DFT results

Formula & Symmetry & System & Theory & Remark & Result & expt. \\
\hline
β-lithium aluminide & No. 227 & +3% uniaxial deformation along [001] & TPSS & doubtful: the pseudopotential, basis or grid may have caused an error & lowest zone-centre optic mode frequency (negative when imaginary) -263.6 cm⁻¹ & - \\
BiInSb2Te6 & Cm & +2% uniaxial strain along [010] & PBE+D3(BJ) & - & distance from Sb to its farthest first-shell neighbor 3.235 Å; mean ε_trans -0.713 % & - \\
hexagonal Mo1 Se2 Ta1 Te2 & No. 187 & (0001)-plane biaxial strain: +1.2% & SCAN & - & density of states N(E) averaged over approximately E_F ± 0.2 eV 0.675 states/eV per atom & - \\
InGaPSb & R3m & - & PET-OMat-S (machine-learned potential) & - & bulk modulus B 50 GPa & - \\
orthorhombic ordered Hf0.5Zr0.5S2 & No. 65 & - & PET-OMAD-S (machine-learned potential) & - & mean atomic volume 22.3 A^3/atom & - \\
Li6O2ClBr & P4/mmm & - & PBEsol & - & C33 96.13 GPa; C44 46.55 GPa; Poisson's ratio ν_H in the Hill approximation 0.204; longitudinal sound velocity v_l (polycrystalline) 6.352 km/s; shear sound speed (polycrystalline) 3.874 km/s; Debye temperature from elastic constants 560.0 K & - \\
cubic O6 Sc1 Sn2 Ta1 & No. 225 & external pressure of 20 GPa & HSE06 & - & calculated direct gap E_g,dir 2.650 eV & - \\
cubic Cd1 Li3 & No. 225 & - & SCAN & - & density of states N(E) averaged over approximately E_F ± 0.2 eV 0.431 states/eV per atom; average band velocity magnitude at E_F 8.157 10⁵ m/s & - \\
monoclinic In1 Li7 O4 & No. 12 & - & MACE-MPA-0 (machine-learned potential) & - & mean atomic volume 13.0 A^3/atom & - \\
monoclinic Ag1 B4 C4 Ga1 & No. 10 & - & PBE & doubtful: the gap is so narrow that the bands may be crossed or inverted & calculated direct gap E_g,dir 0.620 eV & - \\
tetragonal Ir2 O5 Pb2 & No. 123 & - & LAK & doubtful: it includes the strain energy of another functional's geometry & ΔH_f -0.85 eV/atom & - \\
SrCuOTe & Cmcm & - & PBE & doubtful: it relaxed to a cell whose proportions differ from the given one's by over 8% & density of states N(E) averaged over approximately E_F ± 0.2 eV 0.557 states/eV per atom & - \\
Ir3Ge7-type trimolybdenum heptaantimonide & - & external pressure of 4 GPa & PBE & - & unit cell dimension a 9.556 Å; crystal density 8.679 g/cm³; mean nearest-neighbor separation 2.796 Å; d_min(Mo–first shell) 2.785 Å; distance from Mo to its farthest first-shell neighbor 3.011 Å; (V − V_0)/V_0 -3.363 % & Mo3Sb7 (cubic Ir3Ge7-type, Im-3m) at ambient pressure: a = 9.569 Å (300 K, powder X-ray diffraction) \\
orthorhombic O4 Pb1 Ti1 & No. 65 & - & PBEsol & - & calculated direct gap E_g,dir 0.930 eV & - \\
hexagonal Au1 In4 Ni7 & No. 187 & - & PW91 & - & density of states N(E) averaged over approximately E_F ± 0.4 eV 0.669 states/eV per atom & - \\
A15 Mo3Ga & Pm-3n & at 1.5 GPa & PBE & - & density of states N(E) averaged over approximately E_F ± 0.2 eV 0.469 states/eV per atom & - \\